DFT results

Within PBEsol, tetragonal Ag5Au2 [#139] is found to have a cell volume per atom of 16.7 Å³/atom. 87R-SiC [#160] ((0001) plane strained biaxially by +1.6%) was studied in PET-OMAD-S+D3(BJ) (machine-learned potential), where its cell volume per atom equals 10.5 Å³/atom. As measured, unstrained SiC (R3m) has a volume of 10.36 Å³/atom (diffraction). D022 TaPd3 [I4/mmm] (+1.6% uniaxial strain along [100]) was studied in SevenNet-l3i5 (machine-learned potential), where its cell volume per atom equals 15.7 Å³/atom. Experiment gives unstrained TaPd3 (I4/mmm) a volume of 15.01 Å³/atom (diffraction). KLaTi2O6 [Amm2] (started as Amm2) was studied in PBEsol+U, where its cell volume per atom equals 12.1 Å³/atom. Within r²SCAN, tetragonal MnNi2Mg3 [#123] (remark: not the ground state) is found to have a cell volume per atom of 15.3 Å³/atom. Within r2SCAN+rVV10, orthorhombic Hf4Ni4BiSb3 [#42] is found to have a cell volume per atom of 20.9 Å³/atom. orthorhombic Cd2ZnSSe2 [#36] (under uniaxial strain of -2.4% in the [100] direction) was studied in Stillinger-Weber (force field), where its cell volume per atom equals 24.7 Å³/atom. Within MACE-MPA-0 (machine-learned potential), trigonal ScYAl2O6 [#164] is found to have a cell volume per atom of 11.3 Å³/atom. Within MACE-MPA-0 (machine-learned potential), rhombohedral RbPbBr3 [#167] is found to have a cell volume per atom of 41.0 Å³/atom. SeO3 [Ama2] was studied in r2SCAN+D3(BJ), where its cell volume per atom equals 14.3 Å³/atom. When SeO3 (P-421c) is measured, the volume is 15.32 Å³/atom (diffraction). Within PBEsol, trigonal Ta2TiSi2C5 [#156] (10% unlike-species pairs, P3m1 ordering) is found to have a cell volume per atom of 12.3 Å³/atom. trigonal ordered Sc4.5Al1.5N [#164] (P = 12 GPa) was studied in r²SCAN, where its cell volume per atom equals 16.7 Å³/atom. monoclinic Ti2PdNiSi4 [#6] was studied in PET-OMat-S (machine-learned potential), where its cell volume per atom equals 14.4 Å³/atom. orthorhombic ordered ZrIn0.5Al0.25Ga0.25 [#65] ((001) plane strained biaxially by -1%) was studied in PBEsol, where its cell volume per atom equals 19.7 Å³/atom. cubic NpP [#225] was studied in PET-OMat-S (machine-learned potential), where its cell volume per atom equals 22.0 Å³/atom. tetragonal ordered Sr0.5Ca0.5WO4 [#82] was studied in TPSS, where its cell volume per atom equals 14.1 Å³/atom.